First-principles data

| Formula | Symmetry | Case | Method | Calculated VBM–CBM gap [eV] | measured |
|---|---|---|---|---|---|
| Ga2AlN3 | Cm | -3% biaxial strain in the (100) plane | HSE06@PBE | 3.83 | Ga2AlN3 (alloy, P63mc): band gap 4.09 eV (film, photoluminescence peak) |
| filled skutterudite CeFe4P12 | Im-3 | - | LDA | 0.38 | optical gap 0.23 eV (filled skutterudite, optical) |
| rhombohedral elemental antimony | R-3m, No. 166 | -1% biaxial strain parallel to (0001) | r2SCAN+D3(BJ) | 0.00 | unstrained Sb (amorphous): band gap 0.1 eV |
| BaCl2 | P-62m | -3% uniaxial strain along [0001] | LAK | 4.95 | - |